First-principles data

compound	symmetry	case	expt.	method	remark	result
Cu2LaGe2	I4/mmm	-	-	r2SCAN	-	volume 18 Å³ per atom
Lu3BC	Pm-3m	-	-	r2SCAN	-	formation energy 0.0 eV per atom
OsCrF8	C2/m	-	-	r2SCAN+U	-	volume 12 Å³ per atom
Au2LiCl3	C2221	-	-	HSE06	-	calculated band gap 3.4 eV
UO2Cl2	Pnma	-	volume = 20.99 Å³/atom (diffraction)	r2SCAN+rVV10	-	volume 21 Å³ per atom
Bi2Ca2Ba	P-3m1	-	-	r2SCAN+rVV10	-	formation energy -1.1 eV per atom
VBr2	Fd-3m	-	-	r2SCAN+U+rVV10	-	calculated least direct gap 2.96 eV
MgGa2O(BO3)2	R32	-	-	r2SCAN	-	magnetic moment 0.0 μB per atom
Sr2CuO2F2	I4/mmm	-	-	r2SCAN	-	volume 14 Å³ per atom
MgMn5As4	P-4m2	-	-	r2SCAN	-	density 4.69 g/cm³; cohesive energy 3.42 eV/atom
SnTl2F6	P-3m1	-	-	r2SCAN+rVV10	-	density 7.27 g/cm³; energy above competing phases -67 meV/atom; cohesive energy 3.99 eV/atom
IrRhFe	I4mm	-	-	r2SCAN	-	density 14.50 g/cm³; cohesive energy 5.82 eV/atom; states at Fermi level 0.956 per eV per atom
Cs4SrSn3Se9	R3	-	-	r2SCAN+rVV10	-	magnetic moment 0.0 μB per atom
spinel Co2CuS4	-	-	density = 4.85 g/cm³ (carrollite)	r2SCAN+rVV10	-	density 4.96 g/cm³; energy above competing phases -45 meV/atom; cohesive energy 4.31 eV/atom; states at Fermi level 0.57 per eV per atom
Co2MgS4	Fd-3m	-	-	HSE06	-	calculated least direct gap 2.61 eV
SnCuSc	P63mc	-	-	optB86b-vdW	-	formation energy -0.6 eV per atom
UHfTa2C4	R-3m	-	-	PBE	-	formation energy -0.7 eV per atom
CoWSi	P4122	non-spin-polarized	-	r2SCAN	-	shear modulus 150 GPa; Young's modulus 386 GPa
perovskite MnNdO3	-	double counting: following, kelvin: 600	-	PBEsol+DMFT at 600 K	4f levels left out	magnetic ions' share of the states at the poorer edge of that gap 65 %
Al15V3Ta2	I4/mmm	-	-	PBE	-	bulk modulus 125 GPa
half-Heusler ZnLiN	-	-	-	HSE06 with spin-orbit coupling	-	excess of the least direct gap over the band gap by HSE06 with spin-orbit coupling 0.00 eV; narrowing of HSE06's band gap by spin-orbit coupling 0.01 eV
Mn2Fe3Ge2	R3m	-	-	PBE	-	magnetic moment 0.0 μB per atom
PtFe3	Pm-3n	-	-	r2SCAN	-	density 11.42 g/cm³; energy above competing phases -2 meV/atom; cohesive energy 5.13 eV/atom; states at Fermi level 0.51 per eV per atom
CsNaPdBi2	Cmcm	-	-	HSE06	-	calculated band gap 0.7 eV